- TaFeGe (space group Pnma, no. 62), non-spin-polarized: DFT (r2SCAN) mean atomic volume 14 Å³ per atom
- Cu2Mn3O8 (space group C2/m): hybrid DFT (HSE06) mean atomic volume 10 Å³ per atom [experimental value: volume = 10.04 Å³/atom (diffraction)]
- Gd2Fe2Br (space group P63/mmc, no. 194): DFT (r2SCAN) mean atomic volume 22 Å³ per atom
- Fe7SnN2 (space group P4/mmm, no. 123): DFT (r2SCAN) mean atomic volume 12 Å³ per atom
- SrPd (space group Cmcm): r2SCAN+rVV10 mean atomic volume 27 Å³ per atom
- tetradymite-type Sb2Te2Se: r2SCAN+rVV10 mean atomic volume 31 Å³ per atom [experimental value: volume = 30.32 Å³/atom (302 K, diffraction)]
- AgZnInSe3 (space group Cm, no. 8): HSE06+D3 mean atomic volume 25 Å³ per atom
- Sc5Te2 (space group Cmcm, no. 63): DFT (r2SCAN) mean atomic volume 23 Å³ per atom